Hf1 Mo3 N4 (P-3m1), -3% biaxial strain in the (0001) plane; r2SCAN; lattice parameter along the a axis: 2.814 Å; cell parameter along the c axis: 11.64 Å; volumetric mass density: 10.86 g/cc; mean nearest-neighbour (NN) spacing: 2.167 Å; shortest Mo nearest-neighbour distance: 2.155 Å; longest Mo–X distance (X = first-shell neighbor): 2.176 Å
zincblende cadmium(II) sulfide (F-43m); GW (G₀W₀@PBE); computed band gap: 1.9 eV [observed: band gap 2.42 eV (sphalerite, 298 K)]
Cu2 Ni6 Pd1 Sn3 (P-3m1), at 1.5 GPa; PBE; average volume per atom: 14 Å³/atom
S1 Se1 Ti2 (Pmm2), +3.6% biaxial strain in the (010) plane; PBE; E_strained − E_unstrained: 33.30 meV per atom; average in-plane stress (tensile positive): 8.825 GPa
Ga1 In2 P3 (Imm2); PET-MAD-S 1.6 (machine-learned potential) (remark: without LO-TO splitting); top zone-centre optical mode: 358 1/cm
ZrSeTe, sheet; PBEsol; electronic DOS in a window of about ±0.2 eV centered on the Fermi energy: 0.270 states/eV per atom
H2 In1 N1 Pb1 (P-6m2), on the lattice of CaInNH2; PBE (remark: doubtful); electronic DOS in a window of about ±0.2 eV centered on the Fermi energy: 0.106 states/eV per atom
cubic rhenium(VI) oxide (Pm-3m), +2% uniaxial strain along [001]; PBE (remark: without LO-TO splitting); top zone-centre optical mode: 701 1/cm
Hf1 O8 Ti2 W1 (Cmmm), -3% uniaxial strain along [100]; PET-OMat-S (machine-learned potential); average volume per atom: 11 Å³/atom
C1 N3 Ti8 (P2/m), +3% uniaxial strain along [010]; PET-MAD-S 1.6 (machine-learned potential); average volume per atom: 13 Å³/atom
rocksalt indium(II) telluride; LDA; electronic DOS in a window of about ±0.2 eV centered on the Fermi energy: 0.426 states/eV per atom; average band velocity magnitude at EF: 10.83 10⁵ m/s
S3 Se1 Sn1 Zr1 (P3m1); vdW-DF; me*: 0.45 mₑ
Nb1 O4 W1 (Cm); r2SCAN; electronic DOS in a window of about ±0.2 eV centered on the Fermi energy: 0.326 states/eV per atom
Ga2SeS (P-3m1); LDA; isotropic shear modulus μ (Hill approximation): 20.91 GPa; Young's modulus (Voigt–Reuss–Hill average): 52.39 GPa; single-crystal elastic constant C11: 112.7 GPa; single-crystal elastic constant C12: 29.69 GPa; single-crystal elastic constant C13: 11.26 GPa
Hf1 Mg1 (Cmcm); r2SCAN (remark: without LO-TO splitting); top zone-centre optical mode: 321 1/cm
Ge4 S1 Se2 Te1 (Pm), -1.5% uniaxial strain along [100]; LDA; average volume per atom: 22 Å³/atom
Au1 Cu1 Sn2 (Imm2), -1.5% biaxial strain in the (100) plane; PBE; average volume per atom: 21 Å³/atom
S7 Te1 W4 (Cm), +0.8% uniaxial strain along [100]; GFN1-xTB (tight binding); computed band gap: 1.5 eV
L21 NbRu2Al; PET-OMat-S (machine-learned potential); average volume per atom: 15 Å³/atom [observed: volume 14.43 Å³/atom (diffraction)]
B2 In1 N5 Sc2 (Immm); r2SCAN; volumetric mass density: 4.903 g/cc; mean nearest-neighbour (NN) spacing: 1.909 Å; lattice parameter along the a axis: 2.880 Å; unit cell dimension b: 4.561 Å; cell parameter along the c axis: 15.29 Å; average B-site bond length (6 nearest neighbors): 2.108 Å
Ba1 Co2 O6 Zr1 (P4/mmm); PBEsol; average volume per atom: 10 Å³/atom
CuPt-type InGaAs2; r2SCAN; average volume per atom: 26 Å³/atom
GeSi3C3Sn (P3m1), +1% biaxial strain in the (0001) plane; rev-vdW-DF2; electronic DOS in a window of about ±0.4 eV centered on the Fermi energy: 0.137 states/eV per atom; E_strained − E_unstrained: 2.767 meV per atom; average in-plane stress (tensile positive): 3.236 GPa
Li2 Nb1 O6 Ta1 (R-3), R-3 order with 100% unlike pairs; PBE; enthalpy of formation: -2.6 eV atom⁻¹
As1 Mg2 O12 Sb3 (Cmm2); LDA; computed Eg^dir: 1.112 eV
ferroelectric LN (R3c), +2.4% biaxial strain in the (11-20) plane; PBE; computed Eg^dir: 3.455 eV [observed: unstrained LiNbO3 (R3c): smallest direct gap 4.12 eV (optical absorption)]
C1 Ge1 Si2 (R3m); PBE; average volume per atom: 16 Å³/atom
TaMo3N4 (P2/m); r2SCAN; volumetric mass density: 10.67 g/cc; mean nearest-neighbour (NN) spacing: 2.184 Å; lattice parameter along the a axis: 4.950 Å; unit cell dimension b: 2.885 Å; cell parameter along the c axis: 5.720 Å; lattice parameter β (conventional cell): 90.20 degrees
HgBe3S3Se (P3m1); PBEsol (remark: without LO-TO splitting); top zone-centre optical mode: 633 1/cm
Ge2 Hf1 O8 Zr1 (I-4), -1.5% uniaxial strain along [001]; PBEsol; avg. transverse strain εT: 0.360 %
Li1 Na2 Ni3 O6 (P-1); PBEsol; average volume per atom: 9 Å³/atom
Ge2SbAsTe5 (P3m1), -1.5% biaxial strain in the (0001) plane; HSE06@PBE; computed Eg^dir: 0.422 eV